Simulation summary

EAM (force field) run on Pd3Pt3Cu4 (P2/c, #13), 2 + 2 superlattice finished: volume = 14 Å³ per atom
r²SCAN run on cubic BP finished: volume = 12 Å³ per atom [expt.: volume 11.77 Å³/atom (diffraction)]
vdW-DF-cx run on rock-salt ScN (Fm-3m) finished: volume = 11 Å³ per atom [expt.: volume 11.46 Å³/atom (diffraction)]
PET-OMat-S (machine-learned potential) run on VCrN (P31m, #157), 1 + 1 superlattice finished: volume = 10 Å³ per atom
GGA-PBEsol run on ZrPdCuIn (P42/mmc) finished: volume = 17 Å³ per atom
r²SCAN run on Zr4SeS (C2/m) finished: volume = 21 Å³ per atom
OFR2 run on Ti4Mn3Rh (P4/mmm, #123) finished: volume = 13 Å³ per atom
r²SCAN run on hexagonal CdS finished: volume = 25 Å³ per atom [expt.: volume 25.12 Å³/atom (diffraction)]
HSE run on CsRbHfF4Br2 (P2/m, #10), 2 + 2 superlattice (remark: doubtful: it relaxed to a cell whose proportions differ from the given one's by over 8%) finished: volume = 29 Å³ per atom
HSE run on ordered PbCd0.5Hg0.5S1.5Se0.5 (R3m, #160), 2 + 2 superlattice finished: volume = 24 Å³ per atom
r²SCAN run on Ni2PdPtSi2 (P4mm, #99), 1 + 1 superlattice finished: volume = 13 Å³ per atom
vdW-DF3-opt2 run on L12 VRh3 finished: volume = 13 Å³ per atom [expt.: volume 13.55 Å³/atom (diffraction)]
r²SCAN run on Ti2GaN (P63/mmc) finished: volume = 13 Å³ per atom
TM run on NbMoCN (P-3m1), 2 + 2 superlattice finished: volume = 11 Å³ per atom
GGA-PBEsol run on Mg2CoZn3 (R-3m, #166) finished: volume = 15 Å³ per atom
GGA-PBEsol run on inverse Heusler Mn2CoGe (remark: doubtful) finished: volume = 11 Å³ per atom
r²SCAN run on Na2NiCuAs2 (P-6m2, #187) finished: volume = 20 Å³ per atom
r²SCAN+rVV10 run on MnIr2Co (P4/mmm, #123) (remark: doubtful) finished: volume = 13 Å³ per atom
PET-OMat-S (machine-learned potential) run on TiMoCN (P-3m1, #164) finished: volume = 10 Å³ per atom
GGA-PBEsol run on PtSiGe (P4/mmm), 2 + 2 superlattice finished: volume = 17 Å³ per atom
rigid-ion Morse (force field) run on MgZrO3 (R3c, #161) finished: volume = 12 Å³ per atom
GGA-PBEsol run on Ba2LiCuAs2 (Amm2, #38), 2 + 2 superlattice finished: volume = 30 Å³ per atom
GGA-PBEsol run on CoIrNiPtCu6 (Pm, #6), 1 + 1 superlattice finished: volume = 12 Å³ per atom
r²SCAN run on CdZn2BiSb (P3m1, #156), 3 + 3 superlattice finished: volume = 25 Å³ per atom
TPSS run on inverse Heusler Fe2NiGa finished: volume = 12 Å³ per atom [expt.: Fe2NiGa (Fm-3m): volume 12.07 Å³/atom (diffraction)]
GGA-PBEsol run on YPd2SiP (I4mm) finished: volume = 16 Å³ per atom
r²SCAN run on CePtSi (I41md, #109) finished: volume = 21 Å³ per atom
SevenNet-l3i5 (machine-learned potential) run on ordered RuPSe0.5S0.5 (P-1, #2), 4 + 4 superlattice finished: volume = 16 Å³ per atom
BEEF-vdW run on Hf4C (Pm-3m, #221) finished: volume = 19 Å³ per atom
HSE run on LuGe (Cmcm, #63) finished: volume = 21 Å³ per atom
EAM (force field) run on AgPtCu2 (P2/c, #13), 2 + 2 superlattice finished: volume = 14 Å³ per atom
r²SCAN+rVV10 run on NiPtO4 (P-3m1), 3 + 3 superlattice finished: volume = 11 Å³ per atom